DFT results

According to r2SCAN, B-V2O5 (C2/c) has a calculated density of 4.236 g cm⁻³, an avg. NN distance r_NN of 1.701 angstrom, a lattice constant a of 11.88 angstrom, a b-axis length of 4.649 angstrom, a c of 5.318 angstrom and a conventional unit-cell parameter β of 103.8 deg. As measured, it has a = 11.972, b = 4.702, c = 5.325 Å (powder, X-ray diffraction, on the paper's own axes). As measured, V2O5 (Pmmn) has a density of 3.36 g/cm³ (293 K).